DFT results

natisite-type lithium titanosilicate, biaxially strained by +0.75% in the (001) plane by r2SCAN => calculated E_g 3.81 eV
Ge1 Si1 (P6̄m2, #187) by PBE => calculated E_g 0.15 eV; vs experiment: Si0.5Ge0.5 (alloy, amorphous): optical gap 1.45 eV (film, hydrogenated a-Si,Ge:H, about 50 at.% Ge, glow discharge, Tauc plot)
bismuth oxyselenide (I4/mmm, #139), applied [100]–[001] shear of +1.5% by r2SCAN+rVV10 => calculated E_g 0.75 eV
MgHfO3 (P4mm) by LDA => calculated E_g 1.97 eV
Hf1 O9 Pb3 Ti2 (P4/mmm, #123) by PBE => calculated E_g 1.62 eV
Pt1 Si1 Zr1 (F4̄3m, #216) by GW (G0W0 from LDA) => calculated E_g 1.63 eV
Mn3 O1 Sn1 (R3̄m, #166) by PBE => calculated E_g 0.00 eV
Ga2 Ge2 O5 (P3̄m1, #164), pressurized to 1 GPa by HSE06@PBE => calculated E_g 1.43 eV
Hf2 O8 Si1 Ti1 (I4̄m2, #119) by GW (G0W0 from PBE) => calculated E_g 6.14 eV
orthorhombic tin difluoride by GLLB-SC => calculated E_g 5.28 eV
Be3 Mg1 O4 (I4̄2m, #121) by PBE+D3(BJ) => calculated E_g 5.88 eV
S4 Sn1 Ti1 (P3̄m1, #164), biaxially strained by +1.6% in the (0001) plane, cell otherwise fixed by PBE+D3(BJ) => calculated E_g 0.30 eV
Mg2 S1 Te3 Zn2 (Pm, #6), biaxially strained by +1.6% in the (001) plane by PBE+D3(BJ) => calculated E_g 0.59 eV
Al2 As1 In2 P1 Sb2 (Pmm2, #25), [100] axis strained uniaxially by -3% by PBE0 (remark: doubtful: the run may have ended in a false, metastable or unconverged electronic or spin state) => calculated E_g 0.36 eV
Ge1 N8 Si5 (Cc, #9), biaxially strained by +2% in the (001) plane, cell otherwise fixed by PBEsol => calculated E_g 3.73 eV
Ge1 O4 Si1 (Cc, #9), biaxially strained by +1.6% in the (001) plane by PBE0@PBE => calculated E_g 6.76 eV
barium indium oxide (Ima2, #46), [001] axis strained uniaxially by +1.5% by HSE06 => calculated E_g 2.13 eV; vs experiment: Ba2In2O5 (Ima2): optical gap 2.94 eV (at an unstated temperature, by diffuse reflectance spectroscopy, on a polycrystal)
Hf1 N3 Ta2 (P6̄, #174), in the Ta₂NbN₃ lattice by LDA => calculated E_g 0.00 eV
fluorite zirconium(IV) oxide by PBE0 => calculated E_g 5.80 eV; vs experiment: band gap 5.8 eV (cubic fluorite, indirect)
Al1 Au1 Mn2 (Pmmm, #47) by WC => calculated E_g 0.00 eV
LiLaW2O8 (I-4) by PBE => calculated E_g 4.06 eV
Rb4PtPdF12 (R-3m), at 6 GPa by PW91 => calculated E_g 1.60 eV
strontium zirconium selenide (P6₃/mmc, #194), pressurized to 2 GPa by PBEsol => calculated E_g 0.00 eV
Cu1 Ni1 Si2 (Pmn2₁, #31) by PBE => calculated E_g 0.00 eV
IrO2 (P42/mnm), +1.5% biaxial strain in the (110) plane, other dimensions held by SCAN => calculated E_g 0.00 eV; vs experiment: unstrained IrO2 (rutile, P42/mnm): band gap 0 eV (metallic, no gap)
Ge4 Sn1 Te5 (R3m, #160) by rSCAN => calculated E_g 0.57 eV
hafnium zirconate (I4̄m2, #119) by HSE06 => calculated E_g 5.75 eV
In2 S1 Te1 (P2₁/m, #11) by SCAN => calculated E_g 0.69 eV
Se1 Te4 Zn5 (I4̄, #82) by HSE06@PBE => calculated E_g 2.16 eV
Sn5S2Se3 (R-3m), -1% uniaxial strain along [100] by HSE06 (remark: doubtful: the step to a band edge, which was taken from another method's bands, may not hold here) => calculated E_g 0.00 eV
Ge3 Si5 (Cm, #8), biaxially strained by +3% in the (100) plane by GFN1-xTB (tight binding) (remark: doubtful: the gap is so narrow that the bands may be crossed or inverted) => calculated E_g 0.08 eV
Bi1 Cu1 O1 Se1 (P4/nmm, #129) by AM05 => calculated E_g 0.22 eV; vs experiment: band gap 0.8 eV (ZrCuSiAs type)